r²SCAN predicts that SrRu2Ge2B in P4/mmm, no. 123 (remark: metallic, and in good metals electrons carry most of the heat) has an electronic thermal conductivity by Wiedemann Franz at 300 K (PBEsol) of 19 W/(m K), a bulk over shear modulus of 1.44, a longitudinal sound speed of 5.78 km/s, a transverse sound speed of 3.47 km/s, a mean sound speed of 3.84 km/s, a Debye temperature of 449 K and a minimum lattice thermal conductivity of 1.1 W/(m K). r²SCAN predicts that Rh2MnAl in Fm-3m, no. 225 (remark: metallic, and in good metals electrons carry most of the heat) has an electronic thermal conductivity by Wiedemann Franz at 300 K (PBEsol) of 35 W/(m K), a bulk over shear modulus of 2.11, a longitudinal sound speed of 6.06 km/s, a transverse sound speed of 3.27 km/s, a mean sound speed of 3.65 km/s, a Debye temperature of 455 K and a minimum lattice thermal conductivity of 1.2 W/(m K). r2SCAN+rVV10 predicts that Y4N3 in R-3m, no. 166 (remark: metallic, and in good metals electrons carry most of the heat) has an electronic thermal conductivity by Wiedemann Franz at 300 K (PBEsol) of 31 W/(m K), a bulk over shear modulus of 1.81, a longitudinal sound speed of 6.09 km/s, a transverse sound speed of 3.43 km/s, a mean sound speed of 3.82 km/s, a Debye temperature of 440 K and a minimum lattice thermal conductivity of 1.1 W/(m K). r²SCAN predicts that TiV3Ge2C2 in P3m1, no. 156 (remark: metallic, and in good metals electrons carry most of the heat) has an electronic thermal conductivity by Wiedemann Franz at 300 K of 20 W/(m K), a bulk over shear modulus of 1.72, a longitudinal sound speed of 7.24 km/s, a transverse sound speed of 4.14 km/s, a mean sound speed of 4.60 km/s, a Debye temperature of 597 K and a minimum lattice thermal conductivity of 1.6 W/(m K). r²SCAN predicts that Ti3P-type Ta3Si (remark: metallic, and in good metals electrons carry most of the heat) has an electronic thermal conductivity by Wiedemann Franz at 300 K (PBEsol) of 5.5 W/(m K), a bulk over shear modulus of 2.31, a longitudinal sound speed of 4.97 km/s, a transverse sound speed of 2.60 km/s, a mean sound speed of 2.91 km/s, a Debye temperature of 339 K and a minimum lattice thermal conductivity of 0.86 W/(m K). r²SCAN predicts that ScNiRh2 in P4/mmm, no. 123 (remark: metallic, and in good metals electrons carry most of the heat) has an electronic thermal conductivity by Wiedemann Franz at 300 K of 46 W/(m K), a bulk over shear modulus of 2.32, a longitudinal sound speed of 5.60 km/s, a transverse sound speed of 2.93 km/s, a mean sound speed of 3.28 km/s, a Debye temperature of 404 K and a minimum lattice thermal conductivity of 1.1 W/(m K). r²SCAN gives LaPdCuGe2 in I-4m2, no. 119 (remark: metallic, and in good metals electrons carry most of the heat) an electronic thermal conductivity by Wiedemann Franz at 300 K of 46 W/(m K), a bulk over shear modulus of 2.19, a longitudinal sound speed of 4.66 km/s, a transverse sound speed of 2.48 km/s, a mean sound speed of 2.78 km/s, a Debye temperature of 311 K and a minimum lattice thermal conductivity of 0.76 W/(m K). As measured, YB2C2 (P4/mbm) has a Debye temperature of 680 K (polycrystal, calorimetric, T^3 term of the heat capacity). r²SCAN gives YB2C2 in P4/mbm, no. 127 (remark: metallic, and in good metals electrons carry most of the heat) an electronic thermal conductivity by Wiedemann Franz at 300 K of 43 W/(m K), a bulk over shear modulus of 1.41, a longitudinal sound speed of 9.06 km/s, a transverse sound speed of 5.47 km/s, a mean sound speed of 6.05 km/s, a Debye temperature of 830 K and a minimum lattice thermal conductivity of 2.4 W/(m K). r²SCAN predicts that DyRuAsO in P4/nmm (remark: metallic, and in good metals electrons carry most of the heat) has an electronic thermal conductivity by Wiedemann Franz at 300 K of 26 W/(m K), a bulk over shear modulus of 2.21, a longitudinal sound speed of 4.56 km/s, a transverse sound speed of 2.42 km/s, a mean sound speed of 2.70 km/s, a Debye temperature of 318 K and a minimum lattice thermal conductivity of 0.82 W/(m K). r²SCAN predicts that Mg2NiCu3 in R-3m (remark: metallic, and in good metals electrons carry most of the heat) has an electronic thermal conductivity by Wiedemann Franz at 300 K of 110 W/(m K), a bulk over shear modulus of 2.15, a longitudinal sound speed of 5.50 km/s, a transverse sound speed of 2.95 km/s, a mean sound speed of 3.29 km/s, a Debye temperature of 409 K and a minimum lattice thermal conductivity of 1.1 W/(m K). r²SCAN predicts that YMnC2 in Cmcm, no. 63 (remark: metallic, and in good metals electrons carry most of the heat) has an electronic thermal conductivity by Wiedemann Franz at 300 K (PBEsol) of 22 W/(m K), a bulk over shear modulus of 1.46, a longitudinal sound speed of 7.59 km/s, a transverse sound speed of 4.54 km/s, a mean sound speed of 5.02 km/s, a Debye temperature of 651 K and a minimum lattice thermal conductivity of 1.8 W/(m K). r²SCAN predicts that LiSmCu2P2 in P-3m1, no. 164 (remark: metallic, and in good metals electrons carry most of the heat) has an electronic thermal conductivity by Wiedemann Franz at 300 K of 22 W/(m K), a bulk over shear modulus of 1.57, a longitudinal sound speed of 5.36 km/s, a transverse sound speed of 3.15 km/s, a mean sound speed of 3.49 km/s, a Debye temperature of 418 K and a minimum lattice thermal conductivity of 1.1 W/(m K).